[PBEsol] Bi1 K2 La1 S4 (space group P2/m): shear modulus (Hill average) = 23.76 GPa, Young's modulus (Hill average) = 59.77 GPa, Poisson's ratio (Hill average) = 0.258, longitudinal speed of sound in a polycrystal = 4.160 km/s, transverse speed of sound in a polycrystal = 2.377 km/s
[r2SCAN] chalcopyrite AgAlS₂, (001) plane strained biaxially by -1.2%: volume = 21.0 Å³/atom; vs experiment: unstrained AgAlS2 (I-42d): volume = 20.80 Å³/atom (diffraction)
[r2SCAN] Mg3 S7 Zn4 (space group R3m) (remark: without LO-TO splitting): highest zone-center phonon frequency = 419 cm-1
[PBEsol] Ru1 Ti5 (space group Cmmm), ε_[100] = +2%, uniaxial: lowest optical phonon at the zone centre (negative if imaginary) = 109.6 cm⁻¹
[M05] pseudocubic Si3P4 (space group P-43m): calculated band gap = 1.88 eV
[r2SCAN+D4] As1 Be1 K2 P1 Rb2 (space group R3m), ε_[112̄0] = -3%, uniaxial: static dielectric constant = 7.6
[PBEsol] Al1 Mg1 Sc2 (space group Fm3̄m): calculated band gap = 0.00 eV
[PBEsol] Al2 In1 P2 Sb1 (space group I4̄m2): transverse speed of sound in a polycrystal = 2.975 km/s, elastic Debye temperature = 338.3 K
[r2SCAN] AgCu2Al3 (space group P-3m1): resistivity times mean free path, ρλ (along c) = 9.944 10⁻¹⁶ Ω m²
[PBEsol] O2 Sr1 Zn1 (space group P3₁21): lowest optical phonon at the zone centre (negative if imaginary) = 39.10 cm⁻¹, mean electronic relative permittivity = 4.007, long-wavelength refractive index (mean over directions) = 2.002, birefringence (extraordinary less ordinary index) = 0.007
[vdW-DF3-opt1] Ti2N2O (space group I4/mmm) (remark: doubtful): mean electron effective mass = 0.25 m_e
[r2SCAN+rVV10] MoSi2-type Ti₂Pd (space group I4/mmm), (110) plane strained biaxially by -0.75%: density of states within about 0.2 eV of the Fermi level = 0.566 states/eV per atom, mean Fermi velocity = 4.552 10⁵ m/s
[PET-OMat-S (machine-learned potential)] As3 N1 Y4 (space group Pm3̄m) (remark: doubtful: the cell and its end members may not have kept one structure): energy of mixing from YN and YAs in the Fm-3m structure = 292.1 meV/atom
[HSE06] Mo1 Nb1 Ti1 Zn1 (space group P4mm), ε_[001] = -3%, uniaxial: density of states within about 0.2 eV of the Fermi level = 0.605 states/eV per atom, mean Fermi velocity = 3.663 10⁵ m/s, energy relative to the unstrained cell = 7.693 meV/atom, uniaxial stress, positive in tension = -5.556 GPa
[PBEsol+D3(BJ)] Al4PAs3 (space group P-4m2), +2% biaxial strain in the (001) plane: energy relative to the unstrained cell = 5.790 meV/atom, mean in-plane stress, positive in tension = 2.102 GPa
[MS2] Ag1 Ga1 Pd2 (space group I4/mmm): calculated band gap = 0.00 eV